Simulation summary

Compound & Symmetry & Case & Theory & Remark & Result & lab value \\
\hline
Ag2SI4 & I4/m, #87 & - & r2SCAN+D3(BJ)-ATM & - & static dielectric constant κ 17.8 & - \\
In4NPSbAs & I-4, #82 & - & PET-OMat-S (machine-learned potential) & - & average volume per atom 26.0 Å³ per atom & - \\
GaInPAs & Pmn2_1, #31 & - & MS1 & - & average volume per atom 24.4 Å³ per atom & - \\
cubic perovskite AlYO3 & Pm-3m, #221 & - & SevenNet-l3i5 (machine-learned potential) & - & average volume per atom 10.3 Å³ per atom & AlYO3 (P63/mmc): volume 12.34 Å³/atom (diffraction) \\
TiSn2Se4Te2 & C2/m, #12 & - & PBEsol+DMFT & - & largest local d moment surviving at long times in the paramagnet 0.066 μ_B; maximum instantaneous local moment of a d shell 1.466 μ_B; quasiparticle mass enhancement factor m*/m_b 1.032 & - \\
ZnNiPdCa2 & Imm2, #44 & at a pressure of 20 GPa & DFT-PBEsol & - & D(E) averaged from about 0.2 eV below to about 0.2 eV above E_F 0.442 states/eV per atom & - \\
MoRuGe & P-6m2 & - & DFT-HSE06 & without LO-TO splitting & highest Γ-point phonon frequency 296 cm-1 & - \\
Tl3SeCl & C2/m, #12 & - & rVV10 & without LO-TO splitting & highest Γ-point phonon frequency 141 cm-1 & - \\
HfVPt2 & Imma & - & DFT (LDA) & - & D(E) averaged from about 0.4 eV below to about 0.4 eV above E_F 0.790 states/eV per atom & - \\
GaIn2AsSb2 & I-4m2, #119 & - & DFT-PBEsol & without LO-TO splitting & highest Γ-point phonon frequency 210 cm-1 & - \\
ZrW2O8 & P-3m1 & - & PET-OMat-S+D3(BJ) (machine-learned potential) & doubtful: the cell is unstable against strain in DFT & K_0 38 GPa & ZrW2O8 (cubic, P213): bulk modulus 72.5 GPa \\
MgTlBiCl6 & P312 & -2.4% biaxial strain in the (11-20) plane & DFT-PBEsol & without LO-TO splitting & highest Γ-point phonon frequency 276 cm-1 & - \\
InNbO4 & Pnc2 & +2.4% biaxial strain in the (001) plane & DFT-r2SCAN & without LO-TO splitting & highest Γ-point phonon frequency 816 cm-1 & unstrained InNbO4 (P2/c): highest zone-centre phonon 817 cm⁻¹ (powder, Raman spectroscopy) \\
Sn8PdCu & C222, #21 & - & SevenNet-l3i5 (machine-learned potential) & - & K_0 50 GPa & - \\
AlNH2 & Cm & - & RS-DDH & - & computed minimum direct band gap 6.645 eV & - \\
BeGeN2 & I-42d, #122 & - & DFT-PBEsol & - & θ_D from elastic constants 850.9 K & - \\